Calculations on the (111) facet of Ir (d_slab = 11.2 Å) with DFT (PBE) yield a work function of 5.53 eV. When the (111) surface of Ir (Fm-3m) is measured, the work function is 5.76 eV (fcc, (111) face, listed as experimental).

Calculations on the (110) facet of Rh (d_slab = 5.3 Å) with DFT (PBE) yield a work function of 4.74 eV. Experimentally, the (110) surface of Rh (Fm-3m) has a work function of 4.8 eV ((110) face).

Calculations on a sheet of NbWTe2S2 with DFT-LDA yield a work function of 5.17 eV.

With DFT (PBE), we obtain for the (010) facet of NbTaTiC3 in Imm2, no. 44 (d_slab = 8.8 Å) a work function of 3.64 eV.